DFT results

In experiments on FeGa3 (P42/mnm), the Debye temperature is 382 K (single crystal, calorimetric, T^3 term of heat capacity below 3 K).
Q: What does LDA give for tetragonal iron trigallide (space group P4₂/mnm)?
A: The longitudinal sound velocity is 5.61 km s⁻¹, the shear wave velocity is 3.25 km s⁻¹ and the Θ_D is 433 K.

Q: What does PBEsol give for tetragonal AlNaGe (space group P4/nmm)?
A: The longitudinal sound velocity is 4.61 km s⁻¹, the shear wave velocity is 2.62 km s⁻¹ and the Θ_D is 314 K.

Task: estimate the LDA result for tetragonal CoLaGe₃ (space group I4mm).
Answer: longitudinal sound velocity 5.06 km s⁻¹, shear wave velocity 2.86 km s⁻¹ and Θ_D 364 K

Measurements on Pd2Si (P-62m) find a Debye temperature of 337 K (calorimetric, low-temperature specific heat).
Task: estimate the r2SCAN+rVV10 result for hexagonal palladium silicide.
Answer: longitudinal sound velocity 5.37 km s⁻¹, shear wave velocity 2.44 km s⁻¹ and Θ_D 331 K

Experimentally, Hf (P63/mmc) has a longitudinal speed of sound of 3840 m/s (polycrystal), a transverse speed of sound of 2000 m/s (hcp) and a Debye temperature of 252 K (hex).
Task: estimate the PBEsol result for α-hafnium.
Answer: longitudinal sound velocity 3.71 km s⁻¹, shear wave velocity 2.03 km s⁻¹ and Θ_D 242 K

Experiment gives MgAl2O4 (Fd-3m) a longitudinal speed of sound of 9.794 km/s (spinel, single crystal, 298 K, natural spinel disordered by heat treatment, isotropic average from single-crystal elastic constants, resonant ultrasound), a transverse speed of sound of 5540 m/s (spinel, polycrystal) and a Debye temperature of 884 K (spinel, from elastic constants).
Q: What does LAK give for MgAl2O4 spinel (space group Fd-3m)?
A: The longitudinal sound velocity is 9.94 km s⁻¹, the shear wave velocity is 5.60 km s⁻¹ and the Θ_D is 863 K.

Q: What does vdW-DF-cx give for cubic V₂CuS₄ (space group Fd3̄m)?
A: The longitudinal sound velocity is 5.84 km s⁻¹, the shear wave velocity is 2.80 km s⁻¹ and the Θ_D is 369 K.

Experiment gives K (Im-3m) a longitudinal speed of sound of 2600 m/s (bcc, 293 K), a transverse speed of sound of 1.22 km/s (293 K) and a Debye temperature of 99 K (average value).
Task: estimate the r²SCAN result for K (space group Im-3m).
Answer: longitudinal sound velocity 2.47 km s⁻¹, shear wave velocity 1.23 km s⁻¹ and Θ_D 91.1 K

As measured, CrB2 (P6/mmm) has a Debye temperature of 570 K (calorimetric, low temperature, acoustic modes only convention, low-temperature heat capacity).
Q: What does revTPSS give for AlB2-type chromium diboride (space group P6/mmm)?
A: The longitudinal sound velocity is 10.1 km s⁻¹, the shear wave velocity is 6.24 km s⁻¹ and the Θ_D is 1040 K.

Measurements on CdGeAs2 (I-42d) find a longitudinal speed of sound of 3.78 km/s and a Debye temperature of 241 K (calorimetric, specific heat).
Q: What does PBEsol give for chalcopyrite cadmium germanium arsenide (space group I4̄2d)?
A: The longitudinal sound velocity is 4.22 km s⁻¹, the shear wave velocity is 2.28 km s⁻¹ and the Θ_D is 257 K.

Experiment gives HgSe (F-43m) a Debye temperature of 153 K (sphalerite, 0 K).
Q: What does AM05 give for zinc-blende mercury selenide?
A: The longitudinal sound velocity is 2.95 km s⁻¹, the shear wave velocity is 1.40 km s⁻¹ and the Θ_D is 150 K.

In the lab, Pd (Fm-3m) shows a longitudinal speed of sound of 4540 m/s, or 4.54 km/s (fcc, 293 K), a transverse speed of sound of 1900 m/s, or 1.9 km/s (fcc) and a Debye temperature of 274 K (compiled low-temperature limit).
Task: estimate the optB88-vdW result for Pd (space group Fm-3m).
Answer: longitudinal sound velocity 4.42 km s⁻¹, shear wave velocity 1.92 km s⁻¹ and Θ_D 256 K